Within optB88-vdW//rev-vdW-DF2, CH$_3$NC(CH$_2$)N* → CH$_2$CN* + CH$_3$N* on Al-terminated RuAl(100) (remark: not checked against measurements) is found to have an energy change of the surface reaction, each species adsorbed on its own of 0.82 eV.
An O atom (bonded to 1 In and 3 Zn at 1.92 to 2.29 Å) (the higher in coupling of 2 such) in amorphous InGaZnO_x (In/Ga/Zn molar ratio 1/1/2) (defect-free, quenched sample 6) was studied in HSE06 on r²SCAN geometries (remark: such values missed their lab check; a learned potential made the glass), where its ¹⁷O quadrupolar coupling constant C_Q equals 3.41 MHz.
Within optB88-vdW//rev-vdW-DF2, Mo(CH3C(CH2)(CH3)N) adsorbed on Si-terminated tetragonal MoSi2(112) (remark: the same calculation in rev-vdW-DF2 missed its lab check) is found to have a formation energy referenced to solid Mo and gas-phase CH$_4$, NH$_3$ and H$_2$ of 2.46 eV.
SiCl$_4$ on the bare copper (100) surface (coverage 0.99 per nm², intact) was studied in r²SCAN+rVV10 (remark: at best metastable, as a reacted form is lower in r2SCAN+rVV10), where its shortest nonbonded Cl···Cu distance between adsorbate Cl and surface Cu equals 3.08 Å and its largest change in silicon-chlorine bond length on adsorption equals 0.006 Å.
GaN (wurtzite), Zn content 8.33% and Hf content 8.33% of cation sites (stress-free, one quasi-random Ga40Zn4Hf4N48 cell, single domain) was studied in r²SCAN+rVV10 (remark: not checked against measurements), where its C11 equals 330 GPa, its C12 equals 139 GPa, its C13 equals 109 GPa, its C33 equals 336 GPa and its C44 equals 86 GPa.
The point defect $\mathrm{N_{O}}$ in rutile SnO$_2$ [P4$_2$/mnm, #136] (charge 0, spin 1/2, about C2v symmetry) was studied in PBEsol on HSE06 geometries, where its summed spin population Σρ(N) equals 0.86 electrons, its summed spin population Σρ(O) equals 0.16 electrons and its summed spin population Σρ(Sn) equals -0.01 electrons.
SiGe (F-43m) with Sb on 1.56% of the Ge sites (3.7×10²⁰ cm⁻³) (ordered alloy, periodic array of neutral dopants, at the undoped r2SCAN lattice, no spin-orbit coupling) was studied in LAK on r²SCAN geometries (remark: not checked against measurements), where its ratio of doped to pristine band group velocity at the Fermi level, with supercell folding corrected for equals 1, its unfolded spectral weight at the Fermi wave vector k$_F$ equals 96 %, its site-projected band weight on Sb (Fermi surface) equals 3.6 % and its projected weight of the undoped band on the atom to be replaced, at the Fermi surface equals 0.8 %.
a free-standing (111) film of 2 cation layers cut from polar orthorhombic (Pca21) ZrO2 (polar axis c, with 4 H2O taken up on each face and 1 × (H⁺ taken off on the positive face and H⁺ added on the negative face) per 46 Å² cell) was studied in r²SCAN+rVV10 (remark: not checked against measurements), where its average Bader charge on the cations of cation plane 1, counting from the surface with positive polarization charge equals 2.68 e and its average Bader charge on the cations of cation plane 2, counting from the surface with positive polarization charge equals 2.68 e.
Within r2SCAN, Mo [Im$\bar{3}$m, #229] (in tension along [110], other stresses relaxed) (remark: past the first instability in r2SCAN) is found to have a true stress σ at a tensile strain of 22.5% of 41.3 GPa, a true stress σ at a tensile strain of 25% of 42.7 GPa, a true stress σ at a tensile strain of 27.5% of 43.5 GPa, a true stress σ at a tensile strain of 30% of 43.9 GPa, a true stress σ at a tensile strain of 32.5% of 43.8 GPa and a true stress σ at a tensile strain of 35% of 43.4 GPa.
gaseous ZnEt2(NCMe) (NCMe: acetonitrile) was studied in PBE0-D3(BJ), where its d_Zn-C (central atom-ligand bond) equals 1.952 Å, its d_Zn-N (central atom-ligand bond) equals 2.587 Å, its intrinsic atomic orbital charge on the central Zn equals 1.18 e and its q$_{Bader}$(Zn), central atom equals 0.84 e.
The prismatic SF lying in the (11$\bar{2}$0) plane of SiC [P6$_3$mc, #186] (with a shift of 1/2[1-101]) was studied in LDA on r²SCAN geometries (remark: not checked against measurements), where its planar fault energy equals 1419 mJ/m².
CaPd2Si2 [I4/mmm] was studied in r2SCAN, where its unit-cell edge length a equals 4.197 Å and its length of lattice vector c equals 9.860 Å. In experiments on CaPd2Si2 (I4/mmm), a = 4.22, c = 9.77 Å.
The point defect $\mathrm{Nb_{Ga}}$ in β-Ga$_2$O$_3$ [C2/m, #12] (charge +2, on the Ga site with 6 O at 1.94 to 2.07 Å, atom: O with 1 Nb at 1.90 Å and 2 Ga at 1.91 to 2.09 Å, 1.9 Å from the defect) was studied in r²SCAN ΔSCF (remark: such values missed their lab check), where its oxygen 1s core-electron binding energy minus its value at the same site in the defect-free lattice equals 1.51 eV, its O 1s XPS chemical shift vs. the mean of all oxygen sites in the defect-free crystal equals 1.28 eV, its initial-state contribution to the O 1s core-level shift relative to the same site in the perfect crystal equals 1.84 eV and its final-state contribution to the O 1s core-level shift relative to the same site in the perfect crystal equals -0.33 eV.
Within ωB97M-V/SMD//B3LYP-D4, the third transition state in the aqueous cleavage of the Si-O bond of Si(OSiH3)2F-OSiH3 (a cluster model of SiO2) by H2O2 (keeping its O-O bond) (3 further explicit waters, etchant at 1 mol/L, associative path; at this point: Si-O breaks) is found to have a Wiberg bond index (WBI) for the Si-O bond to the departing group of 0.18, an IAO charge on the central Si atom of 1.95 e and a partial charge on the leaving oxygen from intrinsic atomic orbital analysis of -0.87 e.
gaseous Se(OMe) (name: methoxoselenium) was studied in PBE0-D3(BJ)//ωB97X-D3(BJ) (remark: not checked against measurements), where its vertical IE equals 8.85 eV, its adiabatic ionisation energy equals 8.69 eV, its electron affinity (vertical) equals 1.55 eV, its adiabatic electron affinity (EA_a) equals 1.77 eV and its E(neutral) − E(anion) at the anion's equilibrium geometry equals 1.89 eV.
the aqueous conversion of [Mn(C2H7NO)(H2O)4]²⁺ (octahedral, sextet, ligand bound by 1 alcohol OH and 1 amine N, protonated at coordinated alcohol O) to [Mn(C2H7NO)(H2O)5]²⁺ (octahedral, sextet, ligand bound by 1 amine N, protonated at alcohol O) (balanced by liquid water; ligand, in any protonation state: ethanolamine) was studied in r²SCAN-D4/SMD//B3LYP-D4 with no outer waters (remark: not checked against measurements), where its standard Gibbs free energy change at 25 °C equals 12.9 kJ/mol.